First-principles data

Within LDA, hexagonal BaAgAs (space group No. 194) ((10-10) biaxial strain, ε = +3%) is found to have a volume of 27.1 Å³/atom. Experimentally, unstrained BaAgAs (P63/mmc) has a volume of 27.32 Å³/atom (diffraction).
hexagonal HfV4C3 (space group No. 194) (uniaxial strain ∥ [0001]: -2%) was studied in PET-MAD-S 1.6 (machine-learned potential), where its ΔE vs. the undeformed cell equals 4.681 meV atom⁻¹ and its uniaxial tensile stress (negative in compression) equals -6.703 GPa.